Computed values

We ran PET-OMAD-S (machine-learned potential) on Heusler GaNbRu2 (space group Fm-3m) and found that its cell volume per atom is 14 Å³ per atom.

When Bi2Te2O7 (space group C2/m) is calculated with optB86b-vdW, the cell volume per atom is 16 Å³ per atom.

When magnesium cyanamide (space group R-3m) is calculated with HSE, the cell volume per atom is 11 Å³ per atom.

We ran LAK on ZrTi3C4 (space group Cmmm) and found that its cell volume per atom is 11 Å³ per atom.

We ran rVV10 on BaBi2Se4 (space group R-3m) and found that its cell volume per atom is 32 Å³ per atom.

We ran r²SCAN on antifluorite sodium sulphide (space group Fm-3m) and found that its cell volume per atom is 23 Å³ per atom. In experiments on it, the volume is 23.39 Å³/atom (diffraction).

We ran r²SCAN on InSnTi6 (space group P-6m2) and found that its cell volume per atom is 18 Å³ per atom.

We ran r²SCAN on BaGa3Cd (space group I4mm) and found that its cell volume per atom is 24 Å³ per atom.

When As4HgIn4Te (space group R3m) is calculated with r²SCAN, the cell volume per atom is 30 Å³ per atom.

We ran GGA-PBEsol on SnY2Zn6 (space group P-3m1) and found that its cell volume per atom is 18 Å³ per atom.

When GaNiTi (space group P-62m) is calculated with HSE, the cell volume per atom is 14 Å³ per atom. As measured, GaNiTi (P-62m) has a volume of 14.08 Å³/atom (diffraction).

We ran WC on MgNOSc (space group P4/mmm) and found that its cell volume per atom is 11 Å³ per atom.